DFT results

## ordered Co2Si0.5Ge0.5 (#26)
r²SCAN results
average DOS within approximately ±0.4 eV of the Fermi level: 0.707 states/eV per atom
spin polarization near the Fermi level: -40.12 %
highest spin moment of any atom: 1.167 Bohr magnetons

## VYNO (#123)
GGA-PBEsol results
total magnetic moment per atom: 0.00 Bohr magnetons per atom

## AlCrF6 (#123), all spins aligned parallel
HSE results
calculated bandgap: 4.53 eV

## NbAu (P4/mmm)
MACE-MPA-0 (machine-learned potential) results
incompressibility: 202 GPa

## sulfur (#139)
HISS results
calculated bandgap: 0.00 eV
measured: S (Fddd): band gap 2.5 eV

## Cd3Al3Rh4Ir2 (#47), keeping the Ir2Rh4Al3Ga3 lattice
TASK results
average DOS within approximately ±0.4 eV of the Fermi level: 0.273 states/eV per atom

## ordered Mg0.875Zn0.125 (#187), -1% uniaxial deformation along [1-100]
HSE12s results
calculated bandgap: 0.00 eV

## MgCaO4 (#2), P-1 chemical order, 58% hetero-pairs
r²SCAN results
volume: 11.2 Å^3/atom

## plutonium disilicide (#191)
GGA-PBEsol results
remark: not the ground state
total magnetic moment per atom: 1.80 Bohr magnetons per atom

## NiCrCaAs2 (#119), spin spiral with a rotation angle of 120°
GGA-PBEsol results
total magnetic moment per atom: 0.00 Bohr magnetons per atom

## CuCo4 (#87), keeping the Ir4Cu lattice
GGA-PBEsol results
total magnetic moment per atom: 1.45 Bohr magnetons per atom

## Zn7HgSe7Te (P3m1)
HSE results
calculated bandgap: 1.14 eV

## Zr2GeAsTe2 (P-4m2)
MS-PBEl results
average DOS within approximately ±0.2 eV of the Fermi level: 0.315 states/eV per atom

## AlPtLa (#12), keeping the LaNiAl lattice
r²SCAN results
average nearest-neighbor distance ⟨dNN⟩: 2.581 Å
mean distance between the platinum site and the 7 closest atoms: 2.683 Å

## Bi2PbBa (#63)
r²SCAN results
volume: 36.8 Å^3/atom

## C8H10N2 (#14), at 4 gigapascals
r2SCAN+D3(BJ) results
volume: 7.2 Å^3/atom
measured: C8H10N2 (P21/c) at ambient pressure: volume 9.35 Å³/atom (295 K, diffraction)